Simulation summary

crystal  symmetry  case  experiment  theory  remark  result
InGaN2  P3m1  neutral H interstitial, 36-atom cell, from the pure elements  -  PBEsol  doubtful: it includes the strain energy of another functional's geometry  formation energy 0.99 eV
Zn2InAl3O8  Cm  -  -  PBE  doubtful  hole mass (harmonic mean over directions) 2.055 m_e
MoSTe  P-3m1  neutral vacant tellurium site (site 1 of 2), 36-atom simulation cell, with respect to the elemental phases  -  LDA  doubtful: it includes the strain energy of another functional's geometry  formation energy 1.80 eV
ordered PtCd0.5Zn0.5  P4/mmm  -  a = 2.9, c = 7.24 Å (Guinier powder diffraction)  r2SCAN  -  lattice constant a 2.924 Å; lattice constant c 7.314 Å; density 15.09 g/cm³; mean distance to the nearest neighbour 2.701 Å; shortest distance between two atoms 2.638 Å
CuNiSeTe (11-20) surface  R3m  5.5 Å slab  -  BLYP  -  calculated band gap 0.00 eV
rock-salt LiCl (110) surface  -  5.4 Å slab  -  PBEsol  -  ionization energy 6.33 eV
Ge2NBr  Pmn21  -  -  HSE06@PBE  -  calculated band gap 1.28 eV
Ta2O5  Pbam  -  Ta2O5 (Pmmm): volume = 12.73 Å³/atom (diffraction)  r2SCAN  -  volume 17.3 Å³ per atom
Ti2Ni2GeSi (100) surface  Pmn21  3.7 Å slab  -  PBE  -  surface energy 1.96 J/m²
LaSb2  Cmce  neutral hydrogen at an interstitial site, supercell size: 24 atoms  -  PBE  doubtful  density of states within about 0.4 eV of the Fermi level 0.339 states/eV per atom
MgZn3O4  Pm-3m  neutral Zn-on-Mg antisite, 32-atom cell, from the pure elements  -  PBEsol  -  formation energy 2.96 eV
ordered AlTe0.5Se0.5  P-6m2  -  -  B3PW91  -  calculated band gap 1.89 eV
TiAlO3  R3c  -  -  LAK  -  magnetic moment 0.20 μB per atom
PdNiBi2  P-3m1  (11-20) surface, 4.2 Å film  -  PBEsol  -  calculated band gap 0.00 eV
TaW2Mo  Cmm2  -  -  EAM (force field)  -  bulk modulus 268 GPa
RuSi  P-6m2  -  RuSi (P213): band gap = 0.26 eV (electrical transport)  PBEsol  -  calculated band gap 0.00 eV
L10 NiFe (101) surface  P4/mmm  8.2 Å slab  -  revPBE  -  density of states within about 0.2 eV of the Fermi level 0.887 states/eV per atom; spin polarisation near the Fermi level -63.71 %; largest spin moment on one atom 2.846 μB
Sc5AlN6  C2/m  oxygen incorporated on the nitrogen sublattice (next to 6 Sc), 1 in every 12 substituted  -  PBE+D2  doubtful: it includes the strain energy of another functional's geometry  substitution energy -2.83 eV
SiC (11-20) surface  R-3m  4.6 Å slab  SiC (phase not stated): work function = 3.5 eV (apparent (Richardson) work function, thermionic emission)  rev-vdW-DF2  -  work function 4.61 eV
Ge6Si  C2/m  -  -  PBE  -  lattice constant a 17.59 Å; lattice constant b 4.041 Å; lattice constant c 9.888 Å; density 4.727 g/cm³; mean distance to the nearest neighbour 2.454 Å; β of the conventional cell 111.9 °
Na2ZnS2  Ibam  neutral S vacancy, 30-atom cell, from the pure elements  -  PBEsol  doubtful: it includes the strain energy of another functional's geometry  formation energy 3.42 eV
SiO2  P6322  bismuth incorporated on the silicon sublattice, 1 in every 12 substituted  -  PBE  -  substitution energy 7.11 eV
B1 MgS  -  -  volume = 17.61 Å³/atom (diffraction)  PBE  -  volume 17.8 Å³ per atom
WMoS4  P-6m2  neutral S vacancy (next to 3 W), under +2.25% of biaxial strain in the (0001) plane, 24-atom cell, from the pure elements  -  LDA  doubtful: it includes the strain energy of another functional's geometry  formation energy 3.90 eV
TiSi  -  (100) film, about 7 Å thick, with V for the outermost Ti  -  PBEsol  -  density of states within about 0.2 eV of the Fermi level 0.893 states/eV per atom; spin polarisation near the Fermi level 11.88 %; largest spin moment on one atom 0.174 μB
K2PtCl4  P4/mmm  palladium incorporated on the platinum sublattice, 1 in every 4 substituted  -  PBE0@PBE  -  calculated widest gap near the Fermi level 3.656 eV; calculated gap between filled and empty levels 3.656 eV
WReSe4  Cm  2D slab, 1-layer  -  PBE+SOC  -  work function 4.25 eV
CdHgZn3S5  R3m  -  -  PBE  -  hole mass (harmonic mean over directions) 0.420 m_e
ZrAs2 (001) surface  Pnma  9.0 Å slab  -  PET-OMat-S (machine-learned potential)  -  surface energy 1.14 J/m²
CdCuF4  I4/mcm  silver incorporated on the copper sublattice, 1 in every 4 substituted  -  PBE  -  substitution energy 1.37 eV
ordered SnS0.25Se1.75  Pm  neutral sulfur-on-selenium antisite defect (site 2 of 7), 24-atom simulation cell, with respect to the elemental phases  -  optB88-vdW  doubtful: it includes the strain energy of another functional's geometry  formation energy -0.32 eV
TaV2Nb3N6  P-62m  -  -  PBE  -  formation energy -1.14 eV per atom